DFT results

r²SCANh gives chalcopyrite-type CuPN2 a theoretical minimum direct energy gap of 3.341 eV.

DFT (PBEsol) gives rhombohedral Ag2TlBiCl6 (R3, No. 146) a theoretical minimum direct energy gap of 2.395 eV.

rev-vdW-DF2 gives ZnGa2STe2Se (P1) (-0.8% biaxial strain in the (100) plane) a theoretical minimum direct energy gap of 0.847 eV.

HSE06 hybrid DFT gives rhombohedral Cd5Be3Se4Te4 (R3m, No. 160) a theoretical minimum direct energy gap of 1.056 eV.

HSE06 hybrid DFT gives rhombohedral BeCd3ZnTe5 (R3m, No. 160) a theoretical minimum direct energy gap of 1.778 eV.

Measurements on ZnSnP2 (chalcopyrite, I-42d) find a band gap of 1.66 eV (at Γ). r2SCAN meta-GGA gives tetragonal ZnSnP2 (zinc tin phosphide) (P-4m2, No. 115) a theoretical minimum direct energy gap of 0.928 eV.

sX-LDA gives orthorhombic AgC4N3 (silver tricyanomethanide) (Ima2, No. 46) a theoretical minimum direct energy gap of 4.463 eV.

r2SCAN meta-GGA gives tetragonal Cs2TlTaSe4 (I-42m, No. 121) a theoretical minimum direct energy gap of 2.793 eV.

HSE06 hybrid DFT gives monoclinic MgCd2Zn4O7 (Cm, No. 8) (+0.5% biaxial strain parallel to (001)) a theoretical minimum direct energy gap of 2.467 eV, a strain-induced change in total energy of 0.390 meV/atom and a half-trace of the in-plane stress tensor (compression negative) of 1.158 GPa.

In experiments on AgAlS2 (I-42d), the band gap is 3.13 eV (single crystal, room-temperature gap). HSE06 hybrid DFT gives AgAlS2 (R-3m) a theoretical minimum direct energy gap of 3.230 eV.

HSE06 hybrid DFT predicts that tetragonal Li2ScGaTe4 (I-4, No. 82) has a theoretical minimum direct energy gap of 2.468 eV.

HSE06 hybrid DFT gives tetragonal ordered Mg0.2Zn0.8Se (I-4m2, No. 119) a theoretical minimum direct energy gap of 2.599 eV.